Computed values

1. Mg2Cd2S3Se (Pmm2, orthorhombic): hybrid DFT (HSE06) calculated lowest direct band-gap energy E_dir 2.918 eV, median optical excitation energy 7.371 eV
2. rock-salt SrO, +3% biaxial strain in the (110) plane: DFT (r2SCAN) calculated lowest direct band-gap energy E_dir 3.828 eV; vs experiment: unstrained SrO (NaCl structure, Fm-3m): smallest direct gap 5.79 eV (2 K, at X)
3. Ag2CdSiS4 (I-42m, tetragonal): LC-ωPBE calculated lowest direct band-gap energy E_dir 7.181 eV; vs experiment: Ag2CdSiS4 (Pmn21): band gap 2.56 eV (powder, diffuse reflectance)
4. HfZr3O8 (I-42m, tetragonal): DFT (r2SCAN) calculated lowest direct band-gap energy E_dir 4.755 eV
5. stannite Cu2CdSiTe4 (I-42m, tetragonal), +1.2% biaxial strain in the (110) plane: hybrid DFT (HSE06) calculated lowest direct band-gap energy E_dir 1.206 eV, orientationally averaged effective hole mass (harmonic average) 0.244 m_e, total energy per atom referenced to zero strain 2.321 meV atom⁻¹, average in-plane normal stress (+ tensile, − compressive) 1.253 GPa
6. KNbO3 (Pm-3m): DFT (r2SCAN) calculated lowest direct band-gap energy E_dir 2.630 eV
7. stannite Cu2ZnSiS4 (I-42m, tetragonal), +0.8% biaxial strain in the (110) plane: hybrid DFT (HSE06) calculated lowest direct band-gap energy E_dir 2.521 eV, total energy per atom referenced to zero strain 1.240 meV atom⁻¹, average in-plane normal stress (+ tensile, − compressive) 1.233 GPa; vs experiment: unstrained Cu2ZnSiS4 (wurtz-stannite, Pmn21): smallest direct gap 3.48 eV (single crystal, E parallel to c, extrapolated to 0 K, piezoreflectance)
8. Sb3AsN12 (R3m, rhombohedral): rMS-RPBEl calculated lowest direct band-gap energy E_dir 0.569 eV
9. Kr (Fm-3m, cubic): HSE06+D3 calculated lowest direct band-gap energy E_dir 8.650 eV, median optical excitation energy 14.25 eV, E − E_hcp 0.01 meV atom⁻¹; vs experiment: Kr (solid, Fm-3m): band gap 11.7 eV (20 K, optical absorption)
10. Ga6AlPSb6 (Imm2, orthorhombic), -3% biaxial strain in the (001) plane, other dimensions held: r2SCAN+rVV10 calculated lowest direct band-gap energy E_dir 0.787 eV
11. AuAgCl6 (P312): hybrid DFT (HSE06) (remark: doubtful) calculated lowest direct band-gap energy E_dir 0.915 eV
12. MgZn3O4 (Pmc21), +1.5% shear strain between [010] and [001]: hybrid DFT (HSE06) calculated lowest direct band-gap energy E_dir 3.019 eV; vs experiment: Mg0.25Zn0.75O (alloy, wurtzite, P63mc): band gap 3.8 eV (film, 300 K, optical absorption)
13. Cd6S2Se3Te (Cm, monoclinic): evGW@r2SCAN calculated lowest direct band-gap energy E_dir 1.390 eV
14. Nb2O5 (Pmma, orthorhombic), -2% biaxial strain in the (001) plane: hybrid DFT (HSE06) calculated lowest direct band-gap energy E_dir 3.486 eV; vs experiment: unstrained Nb2O5 (orthorhombic, Pbam): band gap 3.5 eV
15. C20H8N2S4 (P21, monoclinic), at 6 GPa: HSE06+D3(BJ) calculated lowest direct band-gap energy E_dir 2.189 eV, orientationally averaged effective hole mass (harmonic average) 1.196 m_e
16. AgHF2 (P63/mmc, hexagonal): DFT (r2SCAN) calculated lowest direct band-gap energy E_dir 2.010 eV